First-principles data

ScMnGe (P4/nmm); GGA-PBEsol; D(E) averaged from about 0.2 eV below to about 0.2 eV above EF: 0.673 states/eV per atom; degree of spin polarisation around EF: -17.98 %; modulus of rigidity (Hill average): 65.57 GPa; Young's modulus (Voigt–Reuss–Hill average): 165.9 GPa; largest on-site spin moment: 2.129 Bohr magnetons; relative energy vs. the P6̄2m polymorph: -2.56 meV per atom
LaAu (P6₃/mmc); HSE12s+SOC; D(E) averaged from about 0.2 eV below to about 0.2 eV above EF: 0.759 states/eV per atom; mean Fermi velocity ⟨vF⟩: 2.530 10⁵ m/s
C₂₀H₈O₂ (P2₁/c); r²SCAN+D3(BJ); calculated lowest direct band-gap energy E_dir: 1.868 eV
Cd2ZnS3 (I4/mmm); r²SCAN; cell volume per atom: 19.1 Å^3/atom
TiNb₂Mn₃ (P4/mmm), [001] axis strained uniaxially by +1.2%; GGA-PBEsol; largest on-site spin moment: 0.000 Bohr magnetons; energy difference ΔE with respect to the unstrained lattice: 1.937 meV per atom; uniaxial stress (tension positive): 4.173 GPa
La₂Rh₂PdGe₃ (Amm2); GGA-PBEsol; cell volume per atom: 19.7 Å^3/atom
AuSi (P6₃/mmc); HSE; cell volume per atom: 17.9 Å^3/atom
Ir₂Ni (P3̄m1); r²SCAN+rVV10; D(E) averaged from about 0.2 eV below to about 0.2 eV above EF: 1.157 states/eV per atom; mean Fermi velocity ⟨vF⟩: 4.341 10⁵ m/s
TaMnAl₂ (P4/mmm); r²SCAN (remark: doubtful: it relaxed to a cell whose proportions differ from the given one's by over 8%); K0: 129 GPa
SrAg₂S₂ (P3̄m1); HSE; calculated lowest direct band-gap energy E_dir: 1.789 eV
KMnBiCl6 (P312); GGA-PBEsol; longitudinal sound speed in the polycrystalline material: 2.748 km s⁻¹; S-wave velocity of the polycrystalline material: 1.397 km s⁻¹; Debye temperature from elastic wave velocities: 150.3 K
Zn₂HfSiO₆ (R3); GGA-PBEsol (remark: without LO-TO splitting); highest-frequency Γ mode without LO–TO splitting: 789 cm-1
PbRh2S6 (P-31m); r²SCAN; cell volume per atom: 19.4 Å^3/atom
GdY₃Cu₂O₈ (Amm2), [010] axis strained uniaxially by +2%; GGA-PBEsol; D(E) averaged from about 0.4 eV below to about 0.4 eV above EF: 0.135 states/eV per atom; degree of spin polarisation around EF: 8.31 %; largest on-site spin moment: 6.842 Bohr magnetons; energy difference ΔE with respect to the unstrained lattice: 5.149 meV per atom; uniaxial stress (tension positive): 6.763 GPa
MoCo4Ga3 (I4/mmm); mBEEF (remark: doubtful: it includes the strain energy of another functional's geometry); formation enthalpy: -0.29 eV atom⁻¹
CrFe5Zn2 (I4/mmm); PET-OMat-S (machine-learned potential) (remark: without LO-TO splitting); highest-frequency Γ mode without LO–TO splitting: 255 cm-1
A15 Mo₃Si (Pm3̄n), [001] axis strained uniaxially by -4.5%; WC (remark: doubtful); D(E) averaged from about 0.2 eV below to about 0.2 eV above EF: 0.501 states/eV per atom
ZrVNi₂Si₄ (P4mm); r²SCAN; mass per unit volume: 5.617 g/cc; mean distance to the closest neighbouring atom: 2.432 Å; cell parameter a: 3.560 Å; unit-cell parameter c: 8.676 Å; avg. NN distance at the V site (12 neighbors): 2.651 Å
ZnS (P6₃mc), [11̄00] axis strained uniaxially by +1.5%; PET-MAD-S 1.6 (machine-learned potential); cell volume per atom: 19.7 Å^3/atom [measured: unstrained ZnS (16-layer polytype, P63mc): volume 19.78 Å³/atom (diffraction)]
Y₃CoZn₂ (P4/mmm); r²SCAN+rVV10; net magnetization: 0.09 μB/atom
Hf₃Co₂Pt₂Si₅ (Pmm2); HSE (remark: doubtful: it includes the strain energy of another functional's geometry); formation enthalpy: -0.70 eV atom⁻¹
PdInF₆ (P1̄); r²SCAN; largest Pd–ligand distance in the first coordination shell: 2.138 Å
NaLuTe₂ (R3̄m); GGA-PBEsol (remark: without LO-TO splitting); highest-frequency Γ mode without LO–TO splitting: 159 cm-1
Mn₂Pt₃Zn (P3̄m1); PET-OMat-S (machine-learned potential) (remark: not the ground state); cell volume per atom: 14.9 Å^3/atom